Calculated properties

LiNbO3-type FeGaO3 (R3c) was studied in r²SCAN+U+rVV10, where its largest atomic moment equals 3.92 μB, its magnetisation equals 0.00 T and its lead of parallel spins over the best other order equals -151 meV per magnetic atom. In experiments on FeGaO3 (Pc2_1n, Pna21), the ordered moment is 4.5 μB (for Fe, Fe2 site). In experiments on FeGaO3 (orthorhombic Pc2_1n, Pna21), the saturation moment per atom is 0.09 μB (ceramic, 5 K, vibrating sample magnetometry).

Within DFT (r2SCAN), Li2CoN (P-3m1) is found to have a largest atomic moment of 1.47 μB, a magnetisation of 0.00 T and a lead of parallel spins over the best other order of -233.6 meV per magnetic atom.

Nb2Mn2FeSi (Cmcm) was studied in DFT (r2SCAN), where its largest atomic moment equals 2.21 μB, its magnetisation equals 0.00 T, its size of the spin polarisation at Fermi level equals 0.00 % and its lead of parallel spins over the best other order equals -27 meV per magnetic atom.

Co7 Ni5 Sc3 (Fm-3m, No. 225) was studied in DFT (r2SCAN), where its largest atomic moment equals 1.78 μB, its magnetisation equals 0.72 T, its size of the spin polarisation at Fermi level equals 58 % and its lead of parallel spins over the best other order equals 76 meV per magnetic atom.

Within r²SCAN+U, Al1 Fe1 O8 V2 (C2/m, No. 12) is found to have a largest atomic moment of 4.01 μB, a magnetisation of 0.00 T and a lead of parallel spins over the best other order of -6 meV per magnetic atom.

Cs7 Pd12 S16 (Pmm2, No. 25) was studied in DFT (r2SCAN) (remark: the magnetic order is undecided), where its largest atomic moment equals 0.07 μB, its magnetisation equals 0.01 T and its size of the spin polarisation at Fermi level equals 59 %.

Within r²SCAN+rVV10, Ga5 Sr1 Y4 (Cmcm, No. 63) (remark: the magnetic order is undecided) is found to have a largest atomic moment of 0.10 μB, a magnetisation of 0.03 T and a size of the spin polarisation at Fermi level of 28 %.

Within hybrid DFT (HSE06), Ti2O3 (titanium(III) oxide) (Immm, No. 71) is found to have a largest atomic moment of 0.63 μB and a magnetisation of 0.00 T.